We ran PBEsol on WNb2Ge2Si4 (C2/m) (+3% uniaxial strain along [001]) and found that its density of electronic states g(E) within roughly 0.2 eV on either side of the Fermi level is 0.277 states/eV per atom, its strain-induced change in total energy is 13.90 meV per atom and its tension-positive uniaxial stress is 9.890 GPa.
We ran r2SCAN+rVV10 on triclinic C8H6BrN3O2 (P-1, #2) ((001) in-plane biaxial strain of +1.2%) and found that its computed bandgap energy is 3.0 eV.
When orthorhombic Al2NP (Pmma, #51) is calculated with HSE06+D3, the computed Eg^dir is 1.119 eV.
When tetragonal TiNi2Ga (P4/mmm, #123) is calculated with LDA, the formation energy is -0.5 eV atom⁻¹. In experiments on TiNi2Ga (Fm-3m), the formation enthalpy is -170 kJ/mol, or -0.441 eV per atom (give or take 0.023, by high-temperature direct reaction calorimetry).
When monoclinic Pb6STe5 (C2/m, #12) ((010) in-plane biaxial strain of +1%) is calculated with GLLB-SC (remark: doubtful), the harmonic mean of the directional hole effective masses is 0.188 m₀.
When tetragonal Pb2Cu2ZnO2S2 (I4/mmm, #139) is calculated with PBEsol, the second-order elastic constant C13 is 68.16 GPa, the second-order elastic constant C33 is 96.42 GPa, the second-order elastic constant C44 is 35.18 GPa, the polycrystalline Poisson's ratio ν (Hill average) is 0.329, the aggregate compressional wave velocity VP is 4.121 km s⁻¹ and the polycrystalline shear wave velocity is 2.079 km s⁻¹.
When Zr4N3 (Cmmm) is calculated with PET-MAD-S 1.6 (machine-learned potential), the formation energy is -1.8 eV atom⁻¹.
We ran rMS-RPBEl on A15 V3Ge (under +1.8% shear between [110] and [001]) and found that its computed bandgap energy is 0.0 eV. In the lab, unstrained V3Ge (Pm-3n) shows a band gap of 0 eV (a metal, no gap).